Computed values

We ran DFT-r2SCAN on TaVSe5 (I4mm) (at 2 GPa) (remark: doubtful) and found that its net moment is 0.12 μB/atom.
We ran revPBE on CaCl2 (Fm-3m) (+1.12% shear strain between [110] and [001]) and found that its energy relative to the unstrained cell is 0.044 meV/atom and its shear stress is 0.045 GPa.
When cubic AlLaO$_3$ (Pm-3m) (-2% biaxial strain in the (111) plane) is calculated with PBE+D4, the calculated smallest direct gap is 3.555 eV. In experiments on unstrained AlLaO3 (perovskite, R-3c), the band gap is 5.6 eV.
When alpha′-InAg$_3$ (Pm-3m) is calculated with PET-MAD-S 1.6 (machine-learned potential), the volume is 18.4 Å³/atom. Measurements on it find a volume of 17.79 Å³/atom (diffraction).
We ran rigid-ion Morse (force field) on TiSi3O8 (I-42d) (I212121 order) and found that its volume is 18.4 Å³/atom.
We ran DFT-PBEsol on TiGe$_3$O$_8$ (C2/m) and found that its mean electron mass is 1.21 m_e.
When PtNiF$_6$ (R-3) (-0.75% biaxial strain in the (0001) plane) is calculated with DFT (LDA), the largest spin moment on one atom is 1.536 μB, the energy relative to the unstrained cell is 0.396 meV/atom and the mean in-plane stress, positive in tension is -0.541 GPa.
We ran DFT-r2SCAN on NbTaNa$_2$O$_6$ (Pmm2) (at 3 GPa) (remark: doubtful) and found that its hole mass (harmonic mean over directions) is 1.573 m_e.